Formula & Symmetry & System & Functional & Remark & Result & experiment \\
\hline
orthorhombic Zn2Ca & Imma, #74 & - & r2SCANh & - & formation energy -0.3 eV/atom & formation enthalpy -22.5 kcal/mol, or -0.325 eV/atom (298 K) \\
hexagonal Na3Sb & P6_3/mmc, #194 & lattice parameters and atomic positions from r2SCAN+rVV10 & r2SCAN0 & - & calculated band gap 1.9 eV & band gap 1.1 eV (α) \\
rock-salt CrN & Fm-3m & on the r2SCAN structure & HSE06 & - & calculated band gap 1.5 eV & - \\
sodium beta-alumina (Al11NaO17) & - & - & optB86b-vdW & - & elastic constant C33 257 GPa; elastic constant C44 37.5 GPa; elastic constant C66 99.1 GPa & C33 230 GPa (beta alumina, single crystal, optical interferometry), C44 45 GPa (beta alumina, single crystal, optical interferometry), C66 108 GPa (beta alumina, single crystal, optical interferometry) \\
monoclinic GdNO5H2 & P2_1, #4 & - & PBEsol & - & volume 10 Å³/atom & volume 10.11 Å³/atom (296 K, diffraction) \\
olivine-type Cd2GeO4 & - & - & optB86b-vdW & - & formation energy -1.5 eV/atom & - \\
Cs2AgBiCl6 double perovskite & Fm-3m & - & BLYP & - & bulk modulus 19 GPa & - \\
AlTi4N3 & P63/mmc & - & vdW-DF2 & - & isotropic shear modulus 134 GPa; isotropic Young's modulus 321 GPa; isotropic Poisson's ratio 0.198; elastic constant C11 359 GPa; elastic constant C12 89.7 GPa; elastic constant C13 91.9 GPa & shear modulus 127 GPa (polycrystal, under 1 vol% TiN), Young's modulus 310 GPa (polycrystal, 295 K, ultrasonic pulse-echo), Poisson's ratio 0.22 \\
B2 TlBr & - & - & r2SCANh & - & TO phonon at Γ 33.0 cm⁻¹ & zone-centre TO phonon 43 cm⁻¹ (infrared reflectivity oscillator fit) \\
orthorhombic AgVO8I2 & Pccn, #56 & - & RPBE & it relaxed far from the starting structure & formation energy -0.7 eV/atom & - \\
monoclinic CsSbS2 & P2_1/c, #14 & - & vdW-DF3-opt2 & - & formation energy -0.8 eV/atom & - \\
rutile TiO2 & - & - & revPBE+D3 & - & formation energy -2.9 eV/atom & formation enthalpy -932 kJ/mol (rutile, 298 K) \\
monoclinic Eu2O6S & C2/c, #15 & - & revPBE+D3 & - & magnetic moment 1.3 μB/atom & - \\
rhombohedral BiFeO3 & R3c & - & revPBE+D3 & - & elastic constant C33 138 GPa; elastic constant C44 36.6 GPa; elastic constant C66 43.9 GPa & C44 40 GPa (by acoustic pump-probe spectroscopy, on a single crystal) \\
rock-salt ZrN & Fm-3m & - & PBEsol & - & volume 12 Å³/atom & volume 11.99 Å³/atom (diffraction) \\
LiZnN & F-43m & on the r2SCAN structure & DD-r2SCANH with spin-orbit coupling & - & calculated band gap 2.1 eV & band gap 1.91 eV (at an unstated temperature) \\
AlV2C MAX phase & - & - & r2SCANh & - & bulk modulus 195 GPa & bulk modulus 201 GPa (powder, synchrotron X-ray diffraction in diamond-anvil cell) \\
CdCl2 & R-3m & - & revPBE+D3 & the highest polar mode's & TO phonon at Γ 200 cm⁻¹ & - \\
2H-SnS2 & - & - & r2SCAN & of the electrons alone, at long wavelengths & refractive index 2.48; birefringence 0.602 & refractive index 2.85 (at 589 nm, middle principal value), size of the birefringence 0.69 (CdI2 type, single crystal, at 690 nm) \\
Cu2O(SO4) & C2/m & - & PET-OMat (a learned potential that was trained on PBE), at its own relaxed structure and not DFT's & - & formation energy -0.9 eV/atom & formation enthalpy -223.8 kcal/mol (single crystal, 298 K) \\
half-Heusler SnPtTi & - & - & PBEsol & - & volume 19 Å³/atom & volume 19.48 Å³/atom (diffraction) \\
melilite-type CdSr2Ge2OS6 & - & - & revPBE+D3 & - & volume 24 Å³/atom & - \\
LaIn3 & Pm-3m & - & PBE & - & longitudinal speed of sound 3.44 km/s; transverse speed of sound 1.92 km/s; Debye temperature 211 K & Debye temperature 170 K (AuCu3 type, calorimetric, specific heat) \\
triclinic Ba6Al4B14O33 & P-1, #2 & - & PBEsol & - & volume 12 Å³/atom & volume 12.44 Å³/atom (290 K, diffraction) \\